Task: estimate the hybrid DFT (HSE06) result for KLi6PO6 (R-3m).
Answer: calculated Eg^dir 5.897 eV

Task: estimate the DFT (r2SCAN) result for Cd2HgSe3 (Cc, #9) (under biaxial strain of +0.75% in the (001) plane) (remark: without LO-TO splitting).
Answer: highest phonon wavenumber at q = 0 (without LO–TO splitting) 184 cm⁻¹

Q: What does MACE-MPA-0 (machine-learned potential) give for HgZn3Se2Te2 (R3m, #160) (ε_[1-100] = +2%, uniaxial)?
A: The mean atomic volume is 28.6 Å³ per atom.

Q: What does DFT (LDA) give for HfTa2C3 (Immm, #71)?
A: The calculated Eg is 0.00 eV.

Task: estimate the rVV10 result for TaSe2 (tantalum(IV) selenide) (R-3m, #166) (+1.12% [1-100]/[11-20] shear strain) (remark: without LO-TO splitting).
Answer: highest phonon wavenumber at q = 0 (without LO–TO splitting) 251 cm⁻¹

Task: estimate the PBEsol0+SOC result for In4GaN5 (I-4, #82).
Answer: calculated Eg 1.59 eV
Measurements on Ga0.2In0.8N (alloy, P63mc) find a band gap of 0.98 eV (film, 10 K, photoluminescence).

Q: What does TPSS give for Cu2HfP2 (P-3m1, #164) (remark: doubtful: it includes the strain energy of another functional's geometry)?
A: The enthalpy of formation is -0.59 eV atom⁻¹.

Q: What does RPA@r²SCAN give for LaAuSn (F-43m, #216)?
A: The enthalpy of formation is -0.87 eV atom⁻¹.

Task: estimate the DFT-PBEsol result for ZrZnAg (P4/nmm, #129).
Answer: ab-plane ρ × λ 10.68 10⁻¹⁶ Ω m², product of resistivity and electron mean free path along the c direction 13.51 10⁻¹⁶ Ω m², Hill-averaged Poisson ratio 0.348, longitudinal sound velocity vl (polycrystalline) 4.375 km s⁻¹, polycrystalline transverse sound velocity 2.112 km s⁻¹ and θD^el 271.8 K

Q: What does hybrid DFT (HSE06) give for Sc2SeO (R-3m)?
A: The mean atomic volume is 15.2 Å³ per atom.

Q: What does optB88-vdW give for SrCaGe2Se4 (P2/m, #10)?
A: The calculated Eg^dir is 1.372 eV.

Task: estimate the hybrid DFT (HSE06) result for Hf2PbGeO8 (Cmm2, #35).
Answer: calculated Eg^dir 2.920 eV

Task: estimate the SevenNet-l3i5+D3(BJ) (machine-learned potential) result for Cs2MgH4 (I4/mmm, #139) (ε_[100] = +0.8%, uniaxial) (remark: without LO-TO splitting).
Answer: highest phonon wavenumber at q = 0 (without LO–TO splitting) 1039 cm⁻¹

Task: estimate the hybrid DFT (HSE06) result for LaInAl3 (I4mm, #107).
Answer: calculated Eg 0.00 eV

Q: What does r²SCAN+D3(BJ) give for MgSnO3 (P21/m) (+3% biaxial strain in the (001) plane, other dimensions held)?
A: The average nearest-neighbor distance is 1.980 angstrom, the minimum first-shell distance around O is 1.960 angstrom and the d_max from O to its first coordination shell is 2.263 angstrom.

Q: What does hybrid DFT (HSE06) give for CoNi2Ag (R-3m)?
A: The calculated Eg is 0.00 eV.